With MS-B86bl, we obtain for cobalt aluminum silicide (Co$_{4}$Al$_{3}$Si) in No. 146 a calculated E$_{g}$ of 0.00 eV.
With r²SCAN-L, we obtain for NiIn4Ag in P4/mmm a calculated E$_{g}$ of 0.00 eV.
Calculations on manganese cobalt germanide (MnCo$_{2}$Ge) in No. 225 (biaxially strained by -1% in the (111) plane) with HSE06 yield a calculated E$_{g}$ of 0.00 eV. When unstrained MnCo2Ge (L21 Heusler, Fm-3m) is measured, the band gap is 0 eV (metallic, no gap).
With HSE06, we obtain for chalcopyrite AgAlTe$_{2}$ a calculated E$_{g}$ of 2.07 eV. In experiments on it, the band gap is 2.35 eV (chalcopyrite).
With r²SCAN+rVV10, we obtain for Ti$_{4}$S$_{3}$SeTe$_{4}$ in No. 156 a calculated E$_{g}$ of 0.00 eV.
Calculations on titanium silicide (Ti$_{3}$Si) in No. 225 with AM05+SOC yield a calculated E$_{g}$ of 0.00 eV.
With rev-vdW-DF2, we obtain for Zr$_{3}$Se$_{5}$Te in No. 146 (biaxially strained by -1.5% in the (0001) plane) a calculated E$_{g}$ of 0.00 eV.
With PBEsol, we obtain for Ti$_{8}$Ir intermetallic in No. 139 a calculated E$_{g}$ of 0.00 eV.
With SCAN0, we obtain for Ag$_{2}$SnS$_{2}$Te in No. 36 a calculated E$_{g}$ of 2.00 eV.
Calculations on CaH2 in P42/mnm with LDA yield a calculated E$_{g}$ of 2.34 eV.
Calculations on LuRu$_{2}$GeSi in No. 107 (fixed LaRu$_{2}$GeSi cell) with MVS yield a calculated E$_{g}$ of 0.00 eV.
Calculations on 2H-TaTe$_{2}$ with PBEsol+SOC yield a calculated E$_{g}$ of 0.00 eV. In the lab, TaTe2 (C2/m) shows a band gap of 0 eV (metallic, no gap).
With HSE06, we obtain for CrB-type MoB (-0.8% uniaxial deformation along [010]) a calculated E$_{g}$ of 0.00 eV. Experiment gives unstrained MoB (β, Cmcm) a band gap of 0 eV (metallic, no gap).
With LDA, we obtain for C40 TiSi$_{2}$ in No. 180 (+2% biaxial (10-10) strain at constant perpendicular cell length) a calculated E$_{g}$ of 0.00 eV. In the lab, unstrained TiSi2 (Fddd) shows a band gap of 0 eV (a metal, no gap).
With HSE06, we obtain for Mg2RhAl3 in R-3m (at 20 GPa) a calculated E$_{g}$ of 0.00 eV.
Calculations on TaMo4Se10 in P1 (at 3 GPa) with GFN1-xTB (tight binding) yield a calculated E$_{g}$ of 0.00 eV.
With LDA, we obtain for Bi2Ir2O7 in Fd-3m a calculated E$_{g}$ of 0.00 eV. Measurements on it find a band gap of 0 eV (a metal, no gap).
Calculations on Se$_{3}$S$_{2}$ in No. 9 with HSE06+D3(BJ) yield a calculated E$_{g}$ of 2.30 eV.
Calculations on Ga$_{4}$NPAs$_{2}$ in No. 156 (at 2 GPa) with r2SCAN yield a calculated E$_{g}$ of 0.00 eV.
Calculations on WRu2Pt in Amm2 (-3% biaxial strain in the (001) plane, other dimensions held) with PBEsol yield a calculated E$_{g}$ of 0.00 eV.
With rev-vdW-DF2, we obtain for cadmium telluride (CdTe) in No. 62 (fixed HgTe cell) a calculated E$_{g}$ of 0.85 eV. Experimentally, unstrained CdTe (zincblende, F-43m) has a band gap of 1.56 eV (300 K).
Calculations on iron tin selenide (Fe$_{3}$SnSe$_{2}$) in No. 194 with HSE06 yield a calculated E$_{g}$ of 0.00 eV.
With SCAN0, we obtain for CuFeBr$_{2}$I$_{2}$ in No. 1 (biaxially strained by +1% in the (010) plane) (remark: doubtful: the step to a band edge, which was taken from another method's bands, may not hold here) a calculated E$_{g}$ of 2.90 eV.
With DD-r²SCANH, we obtain for C$_{2}$H$_{6}$Zn in No. 14 a calculated E$_{g}$ of 7.02 eV.